## Cs2PtF6 (Fm-3m)
PBE0 results
volume: 22 Å³ per atom

## vacancy-ordered double perovskite cesium hexabromostannate
r2SCAN results
volume: 37 Å³ per atom

## Ir3Ge7-type molybdenum antimonide
r2SCAN results
volume: 22 Å³ per atom

## Ag4 Ba4 H2 Pd9 (R-3m)
r2SCAN results
volume: 20 Å³ per atom

## ilmenite-type magnesium metagermanate (R-3)
r2SCAN results
volume: 10 Å³ per atom
experiment: volume = 9.67 Å³/atom (diffraction)

## La1 N2 Th1 (R-3m)
PBE results
volume: 18 Å³ per atom

## Na1 P4 Ru6 (P-6m2)
r2SCAN results
volume: 14 Å³ per atom

## B1 Cu1 S1 Se1 (I2$_1$2$_1$2$_1$)
r2SCAN results
volume: 15 Å³ per atom